Crystal, Symmetry, Case, Theory, Average volume per atom [Å3/atom], lab value
Ti5Ir, P4/mmm, -, PET-OMAD-S (machine-learned potential), 15.8, -
AlRu3SnY, "P-6m2, #187", -, HSE06, 17.9, -
C4Cl4S3, "P-1, #2", -, PET-OMAD-S+D3(BJ) (machine-learned potential), 19.0, "volume 21.18 Å³/atom (180 K, diffraction)"
TaWN2, P-6m2, -, r²SCAN, 10.5, -
MoNi5RuTa, "Pmm2, #25", -, r²SCAN, 12.3, -
CoLa2Pb4Ru3, "P-4m2, #115", -, GGA-PBEsol, 22.7, -
B12Yb, "Fm-3m, #225", -, r²SCAN, 8.0, "volume 7.98 Å³/atom (120 K, diffraction)"
cubic Laves phase Co2Nb, -, -, r²SCAN, 12.4, volume 12.95 Å³/atom (diffraction)
HfN, P63/mmc, -, GGA-PBEsol, 11.5, HfN (Fm-3m): volume 11.53 Å³/atom (diffraction)
HfTaZr, "Imma, #74", -, PET-MAD-S 1.6 (machine-learned potential), 21.6, -
Mo2IrAg2Pt3, Pmm2, -1% uniaxial strain along [001], PET-OMat-S (machine-learned potential), 15.6, -
CdN2Si, "R-3m, #166", -, revTPSS, 15.5, -
C3Ge10Pb, "Imm2, #44", -, GGA-PBEsol, 19.1, -
CoIrRhV, "Pmmm, #47", at 8 GPa, HSE06, 12.2, -
AgBr6CuIr, "R3, #146", -2.4% biaxial strain in the (0001) plane, rVV10, 25.1, -
antifluorite GeMg2, -, -, PBEsol+D3(BJ), 20.7, -
GaMgNi6, "P4/mmm, #123", -, GGA-PBEsol, 11.3, -
CdCu2GeS2Te2, "P1, #1", -, PET-OMat-S (machine-learned potential), 24.7, -
Rb3K2AgSb2, R-3m, -, r²SCAN, 39.3, -
Mg4PdZn2, R-3m, -, BEEF-vdW, 19.4, -
Lu2O7Sn2, "Fd-3m, #227", at 4 GPa, GGA-PBEsol, 12.2, -
HfSi3Ti2, "C2, #5", -, PET-OMat-S (machine-learned potential), 15.8, -
Hg2Mg2Te5Zn, "I-4m2, #119", -, GGA-PBEsol, 32.8, -
W3S2Se2Te2, P3m1, at 1 GPa, r2SCAN+D3(BJ), 21.2, -
Te7Y5, "C2/m, #12", -, r²SCAN, 32.3, -
CsO8Sb2Ta, "C2/m, #12", -, SevenNet-l3i5+D3(BJ) (machine-learned potential), 19.7, -
NiSb4Te7, "P-3m1, #164", at 8 GPa, r2SCAN+rVV10, 25.9, -
Ca2N3PSnTi, "Pm, #6", -, HSE06, 14.8, -
Ga2Se2Te, "I41md, #109", +0.75% biaxial strain in the (001) plane, SOGGA, 27.9, unstrained Ga2Se2Te (I41md): volume 28.26 Å³/atom (diffraction)
Ag2BiF8Sr, "P-1, #2", -, r²SCAN, 15.1, -
MgAl2O4, Cmcm, +3.6% biaxial strain in the (001) plane, PET-MAD-S 1.6 (machine-learned potential), 9.0, unstrained MgAl2O4 (Fd-3m): volume 9.87 Å³/atom (diffraction)
In2P4SnZn, "Pmm2, #25", -, r²SCAN, 24.2, -